Computed values

Within r2SCAN, from the optical spectrum, dicalcium nitride [R-3m, #166] is found to have a plasma energy of the free electrons of 2.82 eV. Experimentally, it has a plasma energy of 2.78 eV (Drude-Lorentz fit to reflectivity). Y7Ir2Se2 [Imm2] was studied in r2SCAN+rVV10, from the optical spectrum, where its plasma energy of the free electrons equals 1.45 eV. Within PBEsol, from the optical spectrum, Li3Pd2Bi2 [R3m] (wavelength: 633, thickness: 10) is found to have a plasma energy of the free electrons of 5.91 eV. Within r2SCAN, from the optical spectrum, BaYTe2 [P63/mmc] is found to have a plasma energy of the free electrons of 3.26 eV.